First-principles data

At the r2SCAN level, Pd<sub>3</sub>Al [Pm-3m, No. 221] shows a volume of 14.5 Å³/atom.

At the PBEsol level, MnPd<sub>8</sub> [I4/mmm, No. 139] (-0.5% (110) biaxial strain) shows a volume of 14.4 Å³/atom.

According to r2SCAN, Cs<sub>3</sub>SbF<sub>6</sub> [R3, No. 146] has a volume of 23.4 Å³/atom.

At the PET-OMat-S (machine-learned potential) level, UFe2Ge2 [I4/mmm] shows a volume of 15.7 Å³/atom.

At the PET-MAD-S 1.6+D3(BJ) (machine-learned potential) level, Te<sub>2</sub>As<sub>2</sub>Se [R-3m, No. 166] shows a volume of 26.6 Å³/atom.

According to r2SCAN, CoCu<sub>3</sub>Al<sub>4</sub> [P4/mmm, No. 123] has a volume of 12.5 Å³/atom.

According to PET-OMat-S (machine-learned potential), SrAg<sub>2</sub>SnS<sub>3</sub>Se [P1, No. 1] has a volume of 25.6 Å³/atom.

At the PBEsol level, CoPdB<sub>2</sub> [P2<sub>1</sub>/c, No. 14] shows a volume of 8.9 Å³/atom.

At the PBEsol level, Cd2WNbN4 [P-6m2] (at 5 GPa) shows a volume of 11.3 Å³/atom.

According to PBEsol, Zr2Ni4GaSb [P-3m1] (-1% uniaxial strain along [1-100]) has a volume of 14.8 Å³/atom.

According to PET-MAD-S 1.6+D3(BJ) (machine-learned potential), COTe [R3m, No. 160] has a volume of 27.9 Å³/atom.

At the PBEsol level, ε-dititanium nitride [P4<sub>2</sub>/mnm, No. 136] shows a volume of 12.0 Å³/atom. In experiments on Ti2N (P42/mnm), the volume is 12.37 Å³/atom (diffraction).

According to r2SCAN+D3(BJ), Hf<sub>3</sub>TiSe<sub>5</sub>Te<sub>3</sub> [P3m1, No. 156] ([1-100] axis strained uniaxially by +1.6%) has a volume of 26.5 Å³/atom.

At the PBEsol level, CdRh<sub>2</sub>Se<sub>4</sub> [C2/m, No. 12] shows a volume of 20.9 Å³/atom.

According to PBEsol, Mn<sub>6</sub>ZnSiN<sub>2</sub> [P4/mmm, No. 123] has a volume of 10.3 Å³/atom.

At the rigid-ion Morse (force field) level, strontium zinc oxide [R-3m, No. 166] (remark: doubtful: it relaxed to a cell whose proportions differ from the given one's by over 8%) shows a volume of 19.7 Å³/atom. Experiment gives SrZnO2 (Pnma) a volume of 13.90 Å³/atom (diffraction).

According to rVV10, C<sub>14</sub>H<sub>8</sub>CuP<sub>6</sub>O<sub>2</sub> [P-1, No. 2] (under 3 GPa) has a volume of 11.3 Å³/atom.

According to r2SCAN+D3(BJ)-ATM, C<sub>2</sub>H<sub>8</sub>FN<sub>4</sub>O<sub>4</sub>P [Cc, No. 9] (under 1.5 GPa) has a volume of 8.5 Å³/atom. In experiments on C2H8FN4O4P (Cc) at ambient pressure, the volume is 9.40 Å³/atom (120 K, diffraction).

At the r2SCAN level, CeSn [P6<sub>3</sub>/mmc, No. 194] shows a volume of 33.2 Å³/atom.

According to PBEsol, Hf<sub>7</sub>Te [Fm-3m, No. 225] has a volume of 21.0 Å³/atom.

According to MACE-MPA-0 (machine-learned potential), SrHOBr [P6<sub>3</sub>mc, No. 186] has a volume of 20.8 Å³/atom.

At the PBEsol level, K<sub>2</sub>TaBr<sub>6</sub> [Fm-3m, No. 225] shows a volume of 30.7 Å³/atom.

According to GFN1-xTB (tight binding), GeW<sub>4</sub>Se<sub>10</sub> [P-3m1, No. 164] has a volume of 18.8 Å³/atom.

At the HSE06+D3 level, C<sub>8</sub>H<sub>18</sub>N<sub>2</sub>Se<sub>4</sub> [C2/m, No. 12] shows a volume of 12.0 Å³/atom.